Simulation summary

We ran DFT-PBE on L12 Ni₃Mn [Pm3̄m, No. 221] and found that its atomic volume is 11.3 Å^3/atom. Experimentally, it has a volume of 11.60 Å³/atom (diffraction).
When Tl3NSe3 [R3m] is calculated with SevenNet-l3i5 (machine-learned potential) (remark: without LO-TO splitting), the maximum zone-center phonon frequency (no LO-TO splitting) is 364 cm⁻¹.
When antimony tritelluride [C2/c, No. 15] is calculated with DFT-PBEsol, the atomic volume is 31.0 Å^3/atom. In the lab, Sb2Te3 (R-3m) shows a volume of 31.97 Å³/atom (302 K, diffraction).
When GeSi₃ [P4̄m2, No. 115] is calculated with DFT-PBE, the atomic volume is 21.3 Å^3/atom.
When SiGe [P63/mmc] is calculated with PET-OMAD-S (machine-learned potential), the ΔE relative to Cm is 263.0 meV atom⁻¹.
When Cr₃MnS₄ [P2/m, No. 10] is calculated with DFT (LDA) (remark: not the ground state), the DOS near EF (about ±0.2 eV) is 0.970 states/eV per atom, the near-EF spin polarization is -7.66 % and the largest single-site spin moment (m_max) is 2.273 μB.
We ran PBE0@PBE on a two-dimensional structure of In₃Al₂GaSe₆ (remark: doubtful) and found that its electron affinity (EA) is 3.62 eV.
When NaSr₂OsS₆ [Fm3̄m, No. 225] (external pressure of 3 GPa) is calculated with DFT-PBE, the atomic volume is 22.2 Å^3/atom.